Simulation summary

lanthanum iridium bromide (La2IrBr2) [P-3m1, #164] / r2SCAN / atomic volume: 32.3 Å³/atom
intermetallic Zr3Ag2Al [P4/mmm, #123] / r2SCAN / atomic volume: 19.5 Å³/atom
intermetallic Ti2NbRh2Au2 [I4/mmm, #139] / r2SCAN / atomic volume: 16.0 Å³/atom
cesium palladium iodide (Cs8PdI6) [P4/mmm, #123] / r2SCAN+rVV10 / atomic volume: 47.7 Å³/atom
barium protactinium oxide (Ba2Pa2O7) [Fd-3m, #227] / r2SCANh / atomic volume: 17.7 Å³/atom
K2Hf4Zr2C3O6 [C2/m, #12] / r2SCAN / atomic volume: 14.5 Å³/atom
intermetallic Ni3Ir13 [Amm2, #38] / r2SCAN / atomic volume: 13.7 Å³/atom
hafnium zirconium oxide (Hf7ZrO16) [P1, #1] / r2SCAN / atomic volume: 11.2 Å³/atom
rubidium aluminum titanium oxide (RbAlTiO4) [Pna2_1, #33] / r2SCAN / atomic volume: 17.0 Å³/atom
potassium magnesium telluride (K2Mg2Te3) [Cmme, #67] / r2SCAN / atomic volume: 37.6 Å³/atom
KSnP [R3m] / HSE06+D3 / atomic volume: 27.7 Å³/atom
K15Ga7Al8O28(NH2)F3 [P1] / HSE06 / atomic volume: 15.0 Å³/atom
Ca2BN2H [P4/nmm] / r2SCAN / atomic volume: 13.1 Å³/atom; vs measured: Ca2BN2H (Pnma): volume = 14.04 Å³/atom (diffraction)
wurtz-stannite CZSiS / r2SCAN / atomic volume: 17.9 Å³/atom; vs measured: volume = 18.26 Å³/atom (296 K, diffraction)
Ba2P2S6 [P-1] / r2SCAN+rVV10 / atomic volume: 25.1 Å³/atom; vs measured: Ba2P2S6 (P21/c): volume = 25.44 Å³/atom (diffraction)
NaCuP2O6 [C2/c, #15] / r2SCAN / atomic volume: 12.0 Å³/atom
strontium copper tin oxide (Sr8CuSn7O24) [P-1, #2] / r2SCANh / atomic volume: 12.9 Å³/atom
Mg5O4Te [C2] / HSEsol / atomic volume: 17.6 Å³/atom
RbGaPo2 [I4/mcm, #140] / HSE06 / atomic volume: 37.7 Å³/atom
ScNbO4 [C2/m] / PBEsol / atomic volume: 13.6 Å³/atom
La2Sn [I4/mmm] / r2SCAN+rVV10 / atomic volume: 31.4 Å³/atom
NaGa6Al2TaN10 [R3m, #160] / r2SCAN / atomic volume: 11.3 Å³/atom
barium tantalum oxide (BaTa4O6) [P4/mmm, #123] / r2SCAN / atomic volume: 13.0 Å³/atom
RbNdF4 [R-3m] / r2SCAN+U / atomic volume: 18.4 Å³/atom